Simulation summary

We ran r2SCAN+D3(BJ) on Ca2CdO3 (space group Immm, no. 71) and found that its static permittivity is 14.4.

We ran revTPSS on Hf3GaN2 (space group Immm, no. 71) and found that its density of states within about 0.2 eV of the Fermi level is 0.281 states/eV per atom.

We ran PBEsol on MgTiO3 (space group R-3c, no. 167) and found that its median energy of the optical transitions is 5.703 eV.

When C3IN (space group P21/m, no. 11) (under 3 GPa) is calculated with rev-vdW-DF2 (remark: doubtful), the hole mass (harmonic mean over directions) is 2.196 m_e.

When TaV3B4 (space group Cm, no. 8) (chemically ordered, Cm) is calculated with PBEsol, the density of states within about 0.4 eV of the Fermi level is 0.320 states/eV per atom.

We ran PBEsol on CaPd4O8 (space group R-3m, no. 166) ((0001) plane strained biaxially by -3%) and found that its energy relative to the unstrained cell is 17.79 meV/atom and its mean in-plane stress, positive in tension is -6.896 GPa.

When CrMnPd6 (space group P4/mmm, no. 123) is calculated with LDA (remark: doubtful: it includes the strain energy of another functional's geometry), the energy of formation is -0.04 eV per atom.

We ran PBEsol on MnCo2In (space group Fm-3m, no. 225) (with the lattice vectors of MnCo2Al) and found that its net moment is 1.03 μB per atom.

When AgHg2GaTe4 (space group I-42m, no. 121) is calculated with PET-OMat-S (machine-learned potential) (remark: without LO-TO splitting), the top optical phonon is 180 cm⁻¹.

We ran HSE06 on MgCdZn4O6 (space group P3m1, no. 156) and found that its volume is 12.7 Å³ per atom.

Experimentally, C14H14Cl2N2O4Pt (C2/c) at ambient pressure has a volume of 10.99 Å³/atom (150 K, diffraction). When C14H14Cl2N2O4Pt (space group C2/c, no. 15) (under 3 GPa) is calculated with PET-OMat-S+D3(BJ) (machine-learned potential), the volume is 9.4 Å³ per atom.

We ran HSE06+D3(BJ) on ZrTi3Se8 (space group R-3m, no. 166) and found that its computed band gap is 0.00 eV.

As measured, unstrained Ag6Si2O7 (P2/c) has a volume of 13.57 Å³/atom (diffraction). We ran PBEsol on Ag6Si2O7 (space group P2/c) (-1.5% uniaxial strain along [010]) and found that its volume is 13.0 Å³ per atom.

When Ge2SnS3Se3 (space group P3m1, no. 156) is calculated with r2SCAN+rVV10, the density is 4.898 g/cm³, the mean distance to the nearest neighbour is 2.534 Å, the lattice constant a is 3.589 Å, the lattice constant c is 18.15 Å and the mean distance from the Ge site to its 6 nearest neighbours is 2.532 Å.

We ran BEEF-vdW on Sn2Te2Se (space group Cmc21) (-2.25% uniaxial strain along [100]) and found that its density of states within about 0.2 eV of the Fermi level is 0.474 states/eV per atom.

In the lab, unstrained SnNb2O6 (C2/c) shows an optical gap of 2.33 eV (roughly, with about 2.45 eV in most powders from a flux, at an unstated temperature, by diffuse reflectance). When SnNb2O6 (space group C2/c) (-1.2% uniaxial strain along [100]) is calculated with r2SCAN, the computed band gap is 1.91 eV.

We ran r2SCAN on BaV3O8 (space group C2/m) (+1% biaxial strain in the (001) plane) and found that its density of states within about 0.4 eV of the Fermi level is 0.158 states/eV per atom, its spin polarisation near the Fermi level is 97.92 %, its largest spin moment on one atom is 0.903 μB, its energy relative to the unstrained cell is 0.829 meV/atom and its mean in-plane stress, positive in tension is 1.124 GPa.

When LiTaSe3 (space group R3c, no. 161) is calculated with MACE-MPA-0 (machine-learned potential), the energy of formation is -0.73 eV per atom.

When Mg2Y3Sn (space group P-3m1, no. 164) ((0001) plane strained biaxially by +2.4%) is calculated with r2SCAN, the density of states within about 0.2 eV of the Fermi level is 0.620 states/eV per atom, the energy relative to the unstrained cell is 12.43 meV/atom and the mean in-plane stress, positive in tension is 3.019 GPa.

We ran PBEsol on Co2WSi3 (space group P-4m2) and found that its bulk modulus is 216 GPa.

When Cu2HgPbS3Se (space group Cc, no. 9) is calculated with PBEsol, the energy of formation is -0.22 eV per atom.

When AsRhF6 (space group R-3, no. 148) is calculated with MS-PBEl, the volume is 14.3 Å³ per atom.

When LaRh2O6 (space group P-31m, no. 162) ((10-10) plane strained biaxially by +2.4%) is calculated with PBEsol+DMFT, the largest lasting moment of a d shell in the paramagnet is 0.609 μB, the largest instantaneous moment of a d shell is 1.506 μB and the mass enhancement of the quasiparticles is 1.536.

We ran PBEsol on PtS (space group P42/m) (+2.25% shear strain between [100] and [001]) (remark: doubtful: the gap is so narrow that the bands may be inverted) and found that its hole mass (harmonic mean over directions) is 0.622 m_e.

We ran SCAN+rVV10 on AgAuS (space group Ima2, no. 46) (remark: doubtful: the cell isn't fully relaxed) and found that its energy of formation is -0.08 eV per atom.

When K2BaIrO5 (space group Immm, no. 71) (under 8 GPa) is calculated with r2SCAN-L, the density of states within about 0.2 eV of the Fermi level is 0.636 states/eV per atom.

When SrCuTeF (space group P4/nmm, no. 129) is calculated with PBEsol, the lowest optical phonon at the zone centre (negative if imaginary) is 14.87 cm⁻¹, the mean electronic relative permittivity is 6.984 and the long-wavelength refractive index (mean over directions) is 2.643.

We ran PBEsol on PbMg4S3Se2 (space group I4mm, no. 107) and found that its hole mass (harmonic mean over directions) is 0.864 m_e.

When C15 NbCo2 (space group Fd-3m) (-3% uniaxial strain along [001]) is calculated with r2SCAN, the density is 9.535 g/cm³, the mean distance to the nearest neighbour is 2.458 Å, the shortest distance from Co to its first shell of neighbours is 2.335 Å, the longest distance from Co to its first shell of neighbours is 2.382 Å and the mean transverse strain is 0.998 %.

Experiment gives SiO2 (phase not stated) at ambient pressure a density of 2.65 g/cm³ (crystalline). When SiO2 (space group I-42d, no. 122) (under 6 GPa) is calculated with HSE06, the lattice constant a is 4.566 Å, the lattice constant c is 7.269 Å, the density is 2.633 g/cm³, the mean distance to the nearest neighbour is 1.607 Å and the mean distance from the O site to its 2 nearest neighbours is 1.607 Å.

We ran r2SCAN on Sc2CoNiO6 (space group P21/c, no. 14) and found that its mean distance from the Co site to its 6 nearest neighbours is 1.909 Å.

When YPb3 (space group Pm-3m) is calculated with PBEsol (remark: doubtful), the density of states within about 0.2 eV of the Fermi level is 0.529 states/eV per atom and the mean Fermi velocity is 6.007 10⁵ m/s.